Computed values

compound; space group; system; theory; remark; result; experimental value
rock-salt BaS; -; +2% [110] uniaxial strain; r²SCAN; -; volume 33.7 Å³ per atom; unstrained BaS (Fm-3m): volume = 32.58 Å³/atom (diffraction)
BiTaCl8; P2; -; PBE+D3(BJ); -; "density 3.822 g/cm³; mean distance to the nearest neighbour 2.396 Å; lattice constant a 6.241 Å; lattice constant b 7.630 Å; lattice constant c 6.506 Å; β of the conventional cell 109.2 °"; -
Ge2OF2; C2/m; ε_biax = -1.5% in the (001) plane; rev-vdW-DF2; -; volume 15.9 Å³ per atom; -
L10 NiFe; P4/mmm; +1.5% uniaxial strain along [001]; GGA-PBE; without LO-TO splitting; highest zone-center phonon 278 cm⁻¹; -
Cr2O3; R-3c; at 2.5 GPa; GGA-PBE; -; largest spin moment on one atom 2.513 μB; Cr2O3 (corundum, R-3c) at ambient pressure: ordered moment = 2.8 μB (for Cr, neutron diffraction)
In6Ga2Se5S3; Pm; -; PBEsol+D3(BJ); -; calculated smallest direct gap 0.468 eV; -
trigonal Te; P3121; -; PBE+D3(BJ)+SOC; -; lowest optical phonon at the zone centre (negative if imaginary) 80.86 cm⁻¹; -
Fe2PtNi; C2/m; -; GGA-PBE; -; volume 12.8 Å³ per atom; -
SnMgO2; P21/m; -; GGA-PBEsol; -; volume 16.0 Å³ per atom; -
Li3Mg3Ag2; Amm2; ε_biax = +2% in the (001) plane; r²SCAN; -; density of states within about 0.2 eV of the Fermi level 0.339 states/eV per atom; -
GaAlN2; Pmn2_1; -; HSE; -; calculated smallest direct gap 4.211 eV; -
bulk Janus 3R-MoSSe; -; -; HSE06@PBE; -; calculated smallest direct gap 2.227 eV; -
In2GaPAs2; Cm; ε_biax = +2% in the (001) plane; r²SCAN+D4; -; volume 25.9 Å³ per atom; -
Mg3ZnO4; P4/mmm; -; HSE06@PBE; -; calculated smallest direct gap 5.271 eV; -
AuAgCd2; Fm-3m; -; GGA-PBE; -; lowest optical phonon at the zone centre (negative if imaginary) 74.77 cm⁻¹; -
MgZn4O5; R3m; -; GGA-PBE; -; electron effective mass 0.18 electron masses; -